## Ga2In2As3P [Pm, no. 6]
GGA-PBE results
V/N: 25.8 A^3/atom

## NiAs-type chromium monotelluride(10-10) [P63/mmc, no. 194], 10.5-Å-thick slab
LDA results
magnetization M: 1.79 μ_B/atom

## ordered Cd0.5Hg0.5S(100) [Pmn21, no. 31], 4.2-Å-thick slab
HSE06@PBE results
calculated minimum direct band gap: 2.783 eV

## zirconium germanate(100) [I-4m2, no. 119], 7.7-Å-thick slab
r2SCAN+rVV10 results
EA: 3.73 eV

## MgBaC2O6(11-20) [R-3m, no. 166], 10.1-Å-thick slab
r²SCAN results
surface energy σ: 0.91 J m⁻²

## α-molybdenum digermanide(100), 12.6-Å-thick slab
optB86b-vdW results
N(E) within ~0.2 eV of EF: 0.485 states/eV per atom

## PdSeS [Pca21], (100) surface, 11.4 Å film
HSE results
calculated bandgap: 0.00 eV
observed: bulk PdSeS (PdS2 type): band gap = 0.65 eV

## BaTeO3 [P21/m]
MACE-MPA-0 (machine-learned potential) results
V/N: 19.6 A^3/atom
observed: volume = 18.76 Å³/atom (diffraction)

## chalcopyrite copper gallium telluride(110) [I-42d, no. 122], 6.5-Å-thick slab
r²SCAN results
EA: 4.44 eV

## GaInSeTe [R3m, no. 160], freestanding sheet, 1-layer
LDA results
effective mass of electrons: 0.14 mₑ

## GaInO3 [R-3, no. 148]
SevenNet-0+D3(BJ) (machine-learned potential) results
V/N: 11.4 A^3/atom
observed: GaInO3 (P63/mmc): volume = 11.42 Å³/atom (diffraction)

## ordered WGe0.25Si1.75 [Amm2, no. 38]
revPBE results
N(E) within ~0.4 eV of EF: 0.151 states/eV per atom

## ThCr2Si2-type Ru2BaAs2(101) [I4/mmm, no. 139], 3.9-Å-thick slab
GGA-PBEsol results
EA: 4.24 eV

## ordered Sr0.5Ca0.5F2(101) [P4/mmm, no. 123], 9.7-Å-thick slab
GGA-PBEsol results
surface energy σ: 0.38 J m⁻²

## AgO4I(100) [I-42m, no. 121], 10.4-Å-thick slab
RPBE results
remark: doubtful: it includes the strain energy of another functional's geometry
surface energy σ: -0.14 J m⁻²

## ordered Ga0.5Al0.5Sb(11-20) [R3m, no. 160], 4.3-Å-thick slab
LDA results
calculated bandgap: 1.18 eV

## NbK3O8 [I-42m, no. 121], neutral vacant potassium site (12-fold site), supercell size: 24 atoms
GGA-PBEsol results
total magnetization of the cell: 1 Bohr magnetons
maximum site-projected spin moment: 0.079 Bohr magnetons

## CoZnCa2Si4O12 [C2, no. 5]
PBE+U results
remark: doubtful: the run may have ended in a false, metastable or unconverged electronic or spin state
energy relative to the composition-weighted average of CaCoSi2O6 and CaZnSi2O6 in their C2/c forms: -32.13 meV atom⁻¹

## TiSn3S8 [R-3m]
GGA-PBE results
second-order elastic constant C13: 20.38 GPa
second-order elastic constant C33: 84.44 GPa
second-order elastic constant C44: 23.68 GPa

## Pd6Si2Ge [P-6]
GGA-PBEsol results
E_f: -0.72 eV/atom

## Cu4SnP10 [R3m], neutral Cu vacancy (3-fold site), 30-atom cell, from the pure elements
GGA-PBEsol results
E_form: 1.38 eV

## Mg3Lu [Pm-3m]
LDA results
V/N: 23.0 A^3/atom

## AsN [Cmc21], sheet, 2 layers
LDA results
ionisation energy: 5.07 eV

## Li3NaH8O4Cl4 [C2/m, no. 12]
LDA results
remark: doubtful: it includes the strain energy of another functional's geometry
energy relative to the composition-weighted average of LiH2OCl and NaH2OCl in their Cmcm forms: 4.196 meV atom⁻¹